Simulation summary

When TiAg2In (space group Fm-3m) is calculated with PET-OMAD-S (machine-learned potential) (remark: without LO-TO splitting), the highest Γ-point phonon frequency is 180 cm⁻¹. When Al3AsSb2 (space group #119) is calculated with DFT-PBEsol (remark: without LO-TO splitting), the highest Γ-point phonon frequency is 350 cm⁻¹. When CsCl-type rhodium aluminide (at 1.5 gigapascals) is calculated with DFT (LDA) (remark: without LO-TO splitting), the highest Γ-point phonon frequency is 300 cm⁻¹. When rock-salt TiN (space group Fm-3m) (+2.4% uniaxial strain along [111]) is calculated with MEAM (force field) (remark: without LO-TO splitting), the highest Γ-point phonon frequency is 537 cm⁻¹. We ran DFT-PBEsol on PbNb2O6 (space group P-31m) (remark: without LO-TO splitting) and found that its highest Γ-point phonon frequency is 725 cm⁻¹. When unstrained NbC (Fm-3m) is measured, the zone-centre TO phonon is 17 THz (zone-centre optical mode, TO and LO not distinguished). We ran DFT-r2SCAN on B1 niobium(IV) carbide (under uniaxial strain of +1.2% in the [110] direction) (remark: without LO-TO splitting) and found that its highest Γ-point phonon frequency is 518 cm⁻¹. We ran DFT-PBEsol on SrMg2N2 (space group P-3m1) (-0.8% uniaxial strain along [11-20]) (remark: without LO-TO splitting) and found that its highest Γ-point phonon frequency is 488 cm⁻¹. We ran PET-OMAD-S (machine-learned potential) on D022 Pd3Nb (space group #139) (remark: without LO-TO splitting) and found that its highest Γ-point phonon frequency is 202 cm⁻¹. We ran DFT-PBEsol on antifluorite K2Se (space group Fm-3m) (at 1 GPa) (remark: without LO-TO splitting) and found that its highest Γ-point phonon frequency is 137 cm⁻¹. When Mg2SiSe4 (space group #227) is calculated with DFT-PBEsol (remark: without LO-TO splitting), the highest Γ-point phonon frequency is 387 cm⁻¹. When Tl2Ru (space group #70) is calculated with DFT-PBEsol (remark: without LO-TO splitting), the highest Γ-point phonon frequency is 203 cm⁻¹. When B2 AgMg is calculated with PBE+D3(BJ) (remark: without LO-TO splitting), the highest Γ-point phonon frequency is 219 cm⁻¹. We ran PET-OMat-S (machine-learned potential) on Au2BaS2 (space group #139) (remark: without LO-TO splitting) and found that its highest Γ-point phonon frequency is 212 cm⁻¹. We ran DFT-PBEsol on VTaHfC2 (space group #160) (remark: without LO-TO splitting) and found that its highest Γ-point phonon frequency is 669 cm⁻¹. Experiment gives MgTiO3 (R-3) at ambient pressure a highest zone-centre phonon of 714 cm⁻¹ (powder, 293 K, Raman spectroscopy). We ran PET-OMAD-S (machine-learned potential) on geikielite (magnesium metatitanate) (at 5 gigapascals) (remark: without LO-TO splitting) and found that its highest Γ-point phonon frequency is 715 cm⁻¹. When MoW2VC4 (space group #25) is calculated with SevenNet-0 (machine-learned potential) (remark: without LO-TO splitting), the highest Γ-point phonon frequency is 744 cm⁻¹. When fluorite-type Ga2Au is calculated with PET-OMAD-S (machine-learned potential) (remark: without LO-TO splitting), the highest Γ-point phonon frequency is 146 cm⁻¹. We ran DFT-PBEsol on B2NAs (space group #115) (under uniaxial strain of -1.5% in the [110] direction) (remark: without LO-TO splitting) and found that its highest Γ-point phonon frequency is 840 cm⁻¹. When Al2TaNb (space group #139) is calculated with DFT-PBEsol (remark: without LO-TO splitting), the highest Γ-point phonon frequency is 317 cm⁻¹. When ZrNCl (R-3m) is measured, the highest zone-centre phonon is 605 cm⁻¹ (Raman scattering). We ran PBE+D3(BJ) on zirconium nitride chloride (space group #166) (remark: without LO-TO splitting) and found that its highest Γ-point phonon frequency is 608 cm⁻¹. When InAg2Mg (space group #225) is calculated with PET-OMAD-S (machine-learned potential) (remark: without LO-TO splitting), the highest Γ-point phonon frequency is 203 cm⁻¹. When Al2InNAs2 (space group #119) is calculated with DFT-PBE (remark: without LO-TO splitting), the highest Γ-point phonon frequency is 429 cm⁻¹. We ran PET-OMAD-S (machine-learned potential) on AlTaWTi (space group #216) (remark: without LO-TO splitting) and found that its highest Γ-point phonon frequency is 319 cm⁻¹. We ran PET-OMat-S (machine-learned potential) on Hf2TaWN2 (space group P4mm) (remark: without LO-TO splitting) and found that its highest Γ-point phonon frequency is 492 cm⁻¹. When K3IO (space group #221) is calculated with DFT-PBEsol (remark: without LO-TO splitting), the highest Γ-point phonon frequency is 214 cm⁻¹. We ran PBE+D3(BJ) on B2 AuLu (under biaxial strain of +3% in the (001) plane) (remark: without LO-TO splitting) and found that its highest Γ-point phonon frequency is 86 cm⁻¹. In the lab, LiI (Fm-3m) shows a highest zone-centre phonon of 144 cm⁻¹ (film, far-infrared transmission). When cubic lithium iodide (under uniaxial strain of +2% in the [001] direction) is calculated with DFT-r2SCAN (remark: without LO-TO splitting), the highest Γ-point phonon frequency is 145 cm⁻¹. Experiment gives KCl (Fm-3m) at ambient pressure a highest zone-centre phonon of 145.4 cm⁻¹. When rock salt potassium chloride (space group #225) (at 8 gigapascals) is calculated with DFT (LDA) (remark: without LO-TO splitting), the highest Γ-point phonon frequency is 243 cm⁻¹. We ran PET-OMAD-S (machine-learned potential) on half-Heusler PtMgSb (remark: without LO-TO splitting) and found that its highest Γ-point phonon frequency is 239 cm⁻¹. We ran PET-OMAD-S (machine-learned potential) on InTi3Ge (space group #221) (remark: without LO-TO splitting) and found that its highest Γ-point phonon frequency is 477 cm⁻¹. When BSb (space group F-43m) is calculated with AM05 (remark: without LO-TO splitting), the highest Γ-point phonon frequency is 600 cm⁻¹. When perovskite potassium magnesium hydride is calculated with PET-OMAD-S (machine-learned potential) (remark: without LO-TO splitting), the highest Γ-point phonon frequency is 1218 cm⁻¹.